DFT results

According to GFN1-xTB (tight binding), Al5P2As3 (I-4m2) (+2% biaxial strain in the (110) plane) has an E(ε) − E(0) of 4.400 meV atom⁻¹ and an avg. in-plane stress (+ = tension) of 1.589 GPa.
According to BEEF-vdW, Ti4MoCu3 (#123) (lattice parameters set to Ti4MoRu3 values) has a density of states within about 0.2 eV of the Fermi energy of 0.989 states/eV per atom, a spin polarisation near the Fermi level of 0.59 % and a largest atomic spin magnetic moment of 0.629 μB.
At the rev-vdW-DF2 level, Ta2Se (P4/nmm) shows a calculated band-gap energy of 0.00 eV. In the lab, Ta2Se (P4/nmm) shows a band gap of 0 eV (a metal, no gap).
At the r²SCAN+rVV10 level, ordered SnPbS0.5TeSe0.5 (#6) shows a ρ of 6.962 g cm⁻³, a mean nearest-neighbour (NN) spacing of 2.807 angstrom, a unit-cell parameter a of 4.650 angstrom, a b lattice parameter of 4.336 angstrom, a unit-cell parameter c of 12.04 angstrom and a β (conventional cell) of 90.59 degrees.
At the PBEsol+SOC level, In2GaAlP4 (P3m1) (remark: without LO-TO splitting) shows a highest phonon wavenumber at q = 0 (without LO–TO splitting) of 432 cm⁻¹.
At the SevenNet-l3i5 (machine-learned potential) level, ordered AuIn0.5Ga0.5Se2 (#121) shows a formation energy per atom of -0.27 eV per atom.
At the GFN1-xTB (tight binding) level, ordered W0.75Mo0.25S0.75Se1.25 (#156) (+1% biaxial strain parallel to (0001)) (remark: doubtful: it relaxed to a cell whose proportions differ from the given one's by over 8%) shows an E(ε) − E(0) of 2.258 meV atom⁻¹ and an avg. in-plane stress (+ = tension) of 1.937 GPa.
At the DFT-PBEsol level, Ti5Ir4Al (P4/mmm) shows a density of states within about 0.2 eV of the Fermi energy of 1.048 states/eV per atom.
According to r²SCAN+D3(BJ), trigonal Se (P3121) (-2% biaxial strain in the (10-10) plane) has an E(ε) − E(0) of 3.151 meV atom⁻¹ and an avg. in-plane stress (+ = tension) of -0.906 GPa.
According to DFT-r2SCAN, ZnBiO2I (I4mm) has an electron effective mass m* of 0.28 m₀.
According to SevenNet-0 (machine-learned potential), Co2FeAl (Fm-3m) (+1.5% uniaxial strain along [111]) has a lowest zone-centre optic mode frequency (negative when imaginary) of 175.0 cm⁻¹.
According to PET-MAD-S 1.6 (machine-learned potential), TiSi (#11) has a volume of 14.8 Å^3/atom.
According to DFT-PBEsol, Li3Ag2AuAt6 (#157) has a polycrystalline longitudinal elastic wave velocity vl of 2.002 km/s, a speed of sound (shear waves, polycrystal) of 0.806 km/s and a θD from elastic constants of 82.62 K.
At the DFT-PBEsol level, SrCuO2 (#63) (-1% biaxial strain parallel to (010)) shows a lowest zone-centre optic mode frequency (negative when imaginary) of 81.82 cm⁻¹.
According to rVV10, ReMoS3Te (#156) has a density of states within about 0.2 eV of the Fermi energy of 0.409 states/eV per atom.
According to DFT (LDA), MnZnSi (#129) (remark: not the ground state) has a total magnetic moment per atom of 0.53 μ_B/atom.